DFT results

crystal  symmetry  case  method  calculated band gap [eV]  experiment
ordered Si₀.₅Sn₀.₅  I4̄  under biaxial strain of +1.6% in the (001) plane, other dimensions fixed  evGW@r2SCAN  0.94  -
ordered Cu₂Zn₀.₅Cd₀.₅SiS₂Se₂  P1  -0.5% axial strain in the [010] direction  hybrid DFT (HSE06)  1.96  -
ScAlGe  Cmcm  -  hybrid DFT (HSE06)  0.00  -
NaAgTe  Cmme  -  hybrid DFT (HSE06)  2.55  -
cinnabar (HgS)  P3₂21  +4.5% [11̄00]/[112̄0] shear strain  QSGW  3.02  unstrained HgS (α (cinnabar, hexagonal), P3121): band gap = 2.0 eV
Hf₁₁Ru  Immm  -  SOGGA  0.00  -
ordered In₀.₈Al₀.₂P₀.₆As₀.₄  I4̄m2  lattice parameters set to In₄AlP₃Sb₂ values  hybrid DFT (HSE06)  0.81  -
La₃CuZrS₇  P6₃  under biaxial strain of +2.4% in the (101̄0) plane, other dimensions fixed  hybrid DFT (HSE06)  2.90  -
CsPbBr₃  P4/mbm  -1% axial strain in the [001] direction  DFT (r2SCAN)  2.23  -
cubic perovskite RbCaH₃  -  (001) plane strained biaxially by +0.8%  hybrid DFT (HSE06)  4.47  -
Rh₂Co₃  I4/mmm  -  DFT (LDA)  0.00  -
HfZr3Pb2As2  P3m1  -  optB88-vdW  0.00  -
double perovskite LiLa₂NbO₆  -  +1% axial strain in the [001] direction  hybrid DFT (HSE06)  5.14  -
BaCu2Se2  Pnma  +2.4% biaxial strain in the (001) plane  evGW0@r2SCAN  1.25  BaCu2Se2 (Pnma): optical gap = 1.8 eV (roughly, at room temperature, by optical transmission and diffuse reflectance, on a polycrystal)
Ga4TiO8  C2/m  +4.5% shear strain between [001] and [010]  GLLB-SC  4.75  -
PtF₄  I4₁md  +0.75% axial strain in the [110] direction  hybrid DFT (HSE06)  3.38  -
zircon-type ScVO₄  I4₁/amd  (110) plane strained biaxially by -1.5%  hybrid DFT (HSE06)  4.29  unstrained ScVO4 (I41/amd): optical gap = 3.49 eV (77 K, lowest band of the luminescence excitation spectrum)
half-Heusler ZrPdPb  F4̄3m  -  hybrid DFT (HSE06)  0.52  -
C₆H₃Cl₂NO₂  P2₁/m  under 4 GPa pressure  GW (G0W0 from r2SCAN)  4.30  -
Zr₂PtPdGa₂  P6̄m2  -  hybrid DFT (HSE06)  0.00  -
SnAs₂Se₂Te₂  I4̄m2  -  MN15-L  0.00  -
Li2BaCrO4  I-42m  on the lattice of Li2SrCrO4  hybrid DFT (HSE06)  3.32  -
SnO₂  I4/m  +2.25% [100]/[001] shear strain  GW (G0W0 from r2SCAN)  3.85  unstrained SnO2 (phase not stated): band gap = 3.6 eV (bulk, approximate)
WMo3S2Se6  P-6m2  -  HSE06+D3(BJ)  0.91  -